First-principles data

Compound, Symmetry, Case, Theory, Remark, Result, measured
thulium orthoferrite, #62, -, DFT-r2SCAN, -, crystal density 8.32 g/cm3; energy relative to the most stable decomposition products -16 meV atom⁻¹, "density = 8.155 g/cm³ (single crystal, X-ray density, X-ray diffraction)"
Ba2 Bi1 Gd1 O6, #14, -, DFT-PBE, -, magnetization M 0.00 μ_B/atom, -
Ga4 Sr1, #139, -, DFT-r2SCAN, -, rigidity modulus 32 GPa; Young's modulus 81 GPa, -
Cl6 Pd1 Tl2, #225, -, DFT-r2SCAN, -, magnetization M 0.00 μ_B/atom, -
iron dibromide, #122, -, r2SCAN+U+rVV10, -, max. atomic moment 3.54 Bohr magnetons; magnetization 0.00 T; energy of the lowest non-ferromagnetic order relative to the ferromagnetic state -25.8 meV per magnetic atom, "FeBr2 (CdI2-type, P-3m1): ordered moment = 4.4 μB (for Fe); FeBr2 (P-3m1): saturation moment per atom = 1.416 μB (in a saturating field, 4.2 K, magnetization above the metamagnetic transition at 3.15 T)"
Ir1 Mg1 Sc2, #225, -, DFT-r2SCAN, -, E_f -0.60 eV atom⁻¹, -
Ti1 W3, #123, -, DFT-r2SCAN, -, magnetization M 0.00 μ_B/atom, -
Ba1 Pd2 Zn3, #63, -, DFT-r2SCAN, -, magnetization M 0.00 μ_B/atom, -
Be1 O3 Si1, #39, -, DFT-HSE06, -, theoretical E_gap 7.58 eV, -
antifluorite dimagnesium plumbide, -, -, DFT-PBE, -, crystal density 5.12 g/cm3; energy relative to the most stable decomposition products -1 meV atom⁻¹; cohesion energy 2.04 eV atom⁻¹; D(EF) 0.10 per eV per atom, density = 5.1 g/cm³ (antifluorite)
Cu1 Se2 Tl1, #122, -, DFT-r2SCAN, -, crystal density 6.88 g/cm3; energy relative to the most stable decomposition products -10 meV atom⁻¹; cohesion energy 3.06 eV atom⁻¹; D(EF) 0.03 per eV per atom, "density = 7.11 g/cm³ (chalcopyrite, L.T.)"
Co1 Cs4 I2 O2, #71, -, r2SCAN+rVV10, -, magnetization M 0.00 μ_B/atom, -
Rb3Sc2CrO6, C2/m, compare: mixture, RPBE against the same mixture, -, RPBE formation energy with respect to the mixture of competing phases 134 meV atom⁻¹, -
Ta3TeI4Br3, P3m1, -, DFT-HSE06, -, theoretical smallest direct gap 1.44 eV, -
CrAsTe3, R-3m, -, r2SCAN+rVV10, the magnetic order is undecided, magnetization M 0.00 μ_B/atom, -
Cs1 Pt1 Rb1, #62, -, DFT-r2SCAN, -, average volume per atom 37.9 Å3/atom, -